DFT results

Formula; Space group; Case; Functional; Remark; Result; measured
ordered ZrGe₀.₅Si₁.₅ (001); C2/m, no. 12; t_film = 22.3 Å; PBE; -; density of states within about 0.2 eV of the Fermi energy 0.228 states/eV per atom; -
NiPt; R-3m; -; LDA; -; "density of states within about 0.2 eV of the Fermi energy 1.585 states/eV per atom; average Fermi velocity 3.249 10⁵ m/s; spin polarization near the Fermi level -53.48 %; maximum local spin moment 0.693 μB"; Ni0.5Pt0.5 (alloy, Fm-3m): ordered moment = 0.28 μB (for Ni, magnetic diffuse neutron scattering)
MoNbW; -; slab cut parallel to the (010) plane, ~9 Å thick, indexed on the ordered crystal's axes, outermost Mo replaced by Ta; PBEsol; -; density of states within about 0.2 eV of the Fermi energy 0.859 states/eV per atom; -
CNNbTa (11-20); R3m, no. 160; t_film = 4.7 Å; optB88-vdW; -; density of states within about 0.2 eV of the Fermi energy 0.635 states/eV per atom; -
AuPd (11-20); R-3m, no. 166; t_film = 8.6 Å; PBE; -; density of states within about 0.2 eV of the Fermi energy 1.023 states/eV per atom; -
CoB; Pnma; (010) surface, 4.6 Å film; WC; doubtful; density of states within about 0.2 eV of the Fermi energy 0.435 states/eV per atom; -
TiMo; Cmmm; (010) surface, 11.6 Å film; PBEsol; -; density of states within about 0.2 eV of the Fermi energy 1.210 states/eV per atom; -
Fe₂Ni (010); Immm, no. 71; t_film = 8.4 Å; PBEsol; -; "density of states within about 0.2 eV of the Fermi energy 0.993 states/eV per atom; spin polarization near the Fermi level -59.15 %; maximum local spin moment 2.810 μB"; -
AlTa (110); P4/mmm, no. 123; t_film = 11.9 Å; PBE; -; density of states within about 0.2 eV of the Fermi energy 0.551 states/eV per atom; -
PtSeTe (11-20); P3m1, no. 156; t_film = 5.9 Å; PBEsol; doubtful; density of states within about 0.2 eV of the Fermi energy 0.395 states/eV per atom; -
NbSiAs; P4/nmm; (100) surface, 10.4 Å film; LDA; -; density of states within about 0.2 eV of the Fermi energy 0.423 states/eV per atom; -
Ni3Sn4; C2/m; (001) surface, 10.0 Å film; PBEsol; -; density of states within about 0.2 eV of the Fermi energy 0.582 states/eV per atom; -
Al₉Pt₂ (001); P2₁/c, no. 14; t_film = 4.4 Å; WC; -; density of states within about 0.2 eV of the Fermi energy 0.472 states/eV per atom; -
SrSi2; P-3m1; (11-20) surface, 7.9 Å film; vdW-DF-cx; doubtful; density of states within about 0.2 eV of the Fermi energy 0.333 states/eV per atom; -
S₂Se₂SnZr; P2/m, no. 10; freestanding sheet, layer number N = 1; PBE+D3(BJ); -; density of states within about 0.2 eV of the Fermi energy 0.158 states/eV per atom; -
GeIn₂Te₄; R3m, no. 160; freestanding sheet, 2-layer; r2SCAN+rVV10; -; density of states within about 0.2 eV of the Fermi energy 0.220 states/eV per atom; -
AgSe; F-43m, no. 216; -; PBE; -; "density of states within about 0.2 eV of the Fermi energy 0.859 states/eV per atom; average Fermi velocity 5.207 10⁵ m/s"; -
S₂Se₂TaW; Pm, no. 6; freestanding sheet, 2-layer; PBE; -; density of states within about 0.2 eV of the Fermi energy 0.496 states/eV per atom; -
Si₄TaW (010); Cmmm, no. 65; t_film = 15.9 Å; PBEsol; -; density of states within about 0.2 eV of the Fermi energy 0.351 states/eV per atom; -
CuSnO2; P4mm; sheet, 3 layers; PBEsol+D3(BJ); doubtful; density of states within about 0.2 eV of the Fermi energy 0.375 states/eV per atom; -
HfS₄V; P2/m, no. 10; freestanding sheet, 2-layer; LDA; -; "density of states within about 0.2 eV of the Fermi energy 0.550 states/eV per atom; spin polarization near the Fermi level 65.64 %; maximum local spin moment 0.856 μB"; -
Se₄SnTa; P2/m, no. 10; freestanding sheet, layer number N = 1; PBE+D3(BJ); -; density of states within about 0.2 eV of the Fermi energy 0.425 states/eV per atom; -
PtSi; -; slab cut parallel to the (100) plane, thickness t ≈ 11 Å; PW91; -; density of states within about 0.2 eV of the Fermi energy 0.277 states/eV per atom; -
ordered Zr₀.₅Ti₀.₅Si (010); Pmn2₁, no. 31; t_film = 13.5 Å; r2SCAN; -; density of states within about 0.2 eV of the Fermi energy 0.485 states/eV per atom; -